Simulation summary

With DFT (r2SCAN), we obtain for ZrNbRu2Si2 (Pm) a density of states within about 0.4 eV of the Fermi level of 0.568 states/eV per atom.
Calculations on tetragonal Sr3Co2O5Cl2 (No. 139) with rev-vdW-DF2 yield a density of states within about 0.4 eV of the Fermi level of 0.579 states/eV per atom, a spin polarisation near the Fermi level of -67.66 % and a largest spin moment on one atom of 1.203 μB.
Calculations on W2GeSi3 (Cmmm) (-3% uniaxial strain along [100]) with DFT (PBEsol) yield a density of states within about 0.4 eV of the Fermi level of 0.178 states/eV per atom, an energy relative to the unstrained cell of 15.03 meV/atom and a uniaxial stress, positive in tension of -11.78 GPa.
Calculations on orthorhombic Hf3NbO8 (No. 38) with SCAN yield a density of states within about 0.4 eV of the Fermi level of 0.333 states/eV per atom.
With DFT (r2SCAN), we obtain for rhombohedral Li8WO6 (No. 148) (remark: doubtful) a density of states within about 0.4 eV of the Fermi level of 0.434 states/eV per atom.
Calculations on monoclinic W2Mo2BP (No. 4) with DFT (r2SCAN) yield a density of states within about 0.4 eV of the Fermi level of 0.490 states/eV per atom.
Calculations on orthorhombic Ti3MoAl8 (No. 38) (+1.5% strain along [100], no Poisson relaxation) with DFT (LDA) yield a density of states within about 0.4 eV of the Fermi level of 0.584 states/eV per atom.
With DFT (r2SCAN), we obtain for FeVO4 (F222) a density of states within about 0.4 eV of the Fermi level of 0.119 states/eV per atom and a largest spin moment on one atom of 3.666 μB. As measured, FeVO4 (P-1) has an ordered moment of 4.51 μB (for Fe, the largest of three sites, along the ellipse's major axis, at 2 K, by neutron diffraction).
With DFT (r2SCAN), we obtain for hexagonal WMo2N3 (No. 187) (biaxial ε_∥ = +1%, (11-20) plane) a density of states within about 0.4 eV of the Fermi level of 0.463 states/eV per atom, an energy relative to the unstrained cell of 4.596 meV/atom and a mean in-plane stress, positive in tension of 7.393 GPa.
With DFT (PBE), we obtain for rhombohedral LiFe6Ge3Si (No. 160) (uniaxially strained by -3.6% along [0001]) a density of states within about 0.4 eV of the Fermi level of 0.771 states/eV per atom, a spin polarisation near the Fermi level of -52.72 %, a largest spin moment on one atom of 1.589 μB and a uniaxial stress, positive in tension of -8.488 GPa.
With optB88-vdW, we obtain for orthorhombic Re2S3Te (No. 44) a density of states within about 0.4 eV of the Fermi level of 0.502 states/eV per atom.
Calculations on orthorhombic Pt3NiSi4 (No. 26) (biaxial ε_∥ = -1.5%, (001) plane) with r2SCAN+rVV10 yield a density of states within about 0.4 eV of the Fermi level of 0.247 states/eV per atom.